GaAlSSe$_2$ (Cc, No. 9) / DFT (LDA) / hole mass (harmonic mean over directions) 0.451 m_e
InGaPAs (Pmm2, No. 25), ε_[001] = -1.2%, uniaxial / PET-OMat-S+D3(BJ) (machine-learned potential) / energy relative to the unstrained cell 0.676 meV/atom / uniaxial stress, positive in tension -0.720 GPa
Ga2AlAsSb2 (Imm2) / WC / hole mass (harmonic mean over directions) 0.083 m_e
Sr$_3$Ti$_2$ZrO$_9$ (P$\bar{3}$m1, No. 164), biaxially strained by +2.4% in the (0001) plane / HSE03 / theoretical band gap 3.21 eV
L12 Pt3In (Pm-3m), -0.8% biaxial strain in the (111) plane / PET-OMAD-S (machine-learned potential) (remark: without LO-TO splitting) / top optical phonon 190 cm-1
Au$_2$AgSb$_2$Sn (P$\bar{4}$m2, No. 115) / DFT-HSE06 / energy of formation 0.01 eV/atom
LaZrAs$_2$ (R$\bar{3}$m, No. 166) / optB88-vdW / energy of formation -1.38 eV/atom
Hg$_3$ZnSTe$_3$ (R3m, No. 160), (11$\bar{2}$0)-plane biaxial strain: +2.4%, cell clamped out of plane / Stillinger-Weber (force field) / energy relative to the unstrained cell 11.71 meV/atom / mean in-plane stress, positive in tension 2.519 GPa
Al3Ga2As5 (R3m) / DFT-r2SCAN / mean electron mass 0.10 m_e
Zr$_2$TiTe$_6$ (R$\bar{3}$, No. 148) / rVV10 / volume 30.3 Å³/atom
CSi$_2$ (I$\bar{4}$m2, No. 119) / DFT-r2SCAN (remark: without LO-TO splitting) / top optical phonon 732 cm-1
Sn$_2$Si$_3$Ge$_3$ (Cm, No. 8) / vdW-DF3-opt1 / volume 24.3 Å³/atom
RbNa$_2$SbO$_4$ (I$\bar{4}$2m, No. 121), biaxially strained by +2% in the (001) plane / mTASK / theoretical band gap 5.13 eV
Zr2Si2TeSe (P4mm) / DFT-HSE06 / theoretical band gap 0.00 eV
Ba3Y4O9 (R-3) / DFT-HSE06 / theoretical band gap 5.01 eV; vs measured: Ba3Y4O9 (R3): band gap 5.59 eV (powder, diffuse reflectance)
TiIrAl (P$\bar{6}$2m, No. 189) / MS-PBEl / energy of formation -0.90 eV/atom
BaSr2CaTe4 (P2/m) / PET-OMAD-S+D3(BJ) (machine-learned potential) / energy of formation -1.72 eV/atom
Ca$_2$RhPt$_3$ (R$\bar{3}$m, No. 166) / DFT-PBEsol / volume 18.0 Å³/atom
Ga$_3$AlAs$_2$Sb$_2$ (Pmm2, No. 25) / DFT (LDA) / theoretical band gap 0.00 eV
Rb$_2$NaAlF$_6$ (P$\bar{3}$m1, No. 164) / SevenNet-l3i5 (machine-learned potential) / shear modulus (Hill average) 8.52 GPa / Young's modulus (Hill average) 21.53 GPa / elastic constant C11 33.44 GPa / elastic constant C12 10.74 GPa / elastic constant C13 -1.25 GPa / elastic constant C33 53.72 GPa
SnSiGe3O9 (C2) / DFT-r2SCAN / volume 12.3 Å³/atom
niobium(II) oxide (Pm$\bar{3}$m, No. 221) / DFT-PBEsol (remark: without LO-TO splitting) / top optical phonon 511 cm-1
PtAu2 (C2/m), +1.2% uniaxial strain along [100] / EAM (force field) (remark: without LO-TO splitting) / top optical phonon 139 cm-1
In$_4$AlPAs$_4$ (R3m, No. 160) / PBEsol0 / theoretical smallest direct gap 1.588 eV
double perovskite tricalcium tungstate / DFT-HSE06 / theoretical smallest direct gap 4.984 eV
Ga3AlSb4 (P-43m) / DFT-PBEsol / volume 28.8 Å³/atom
CsMgSb (P4/nmm, No. 129) / DFT (LDA) / mean electron mass 0.25 m_e
Ta$_2$CuPdAl$_2$ (C2/m, No. 12) / DFT-PBEsol / volume 14.7 Å³/atom
Ge$_2$STe$_3$ (Cm, No. 8), biaxially strained by +1.6% in the (001) plane / rVV10 (remark: doubtful: it relaxed to a cell whose proportions differ from the given one's by over 8%) / lowest optical phonon at the zone centre (negative if imaginary) 44.84 cm⁻¹
SrMgAu$_2$Si$_2$ (P$\bar{3}$m1, No. 164), lattice fixed to that of SrMgCu$_2$Si$_2$ / DFT-HSE06 / density of states within about 0.2 eV of the Fermi level 0.296 states/eV per atom
platinic oxide (R$\bar{3}$m, No. 166) / rVV10 (remark: without LO-TO splitting) / top optical phonon 538 cm-1; vs measured: PtO2 (α, P-3m1): highest zone-centre phonon 560 cm⁻¹ (Eg, highest of Raman-active modes only, Raman scattering)
CsCl-type TiCo, under +2.25% shear between [001] and [110] / DFT-r2SCAN / net moment 0.43 μB/atom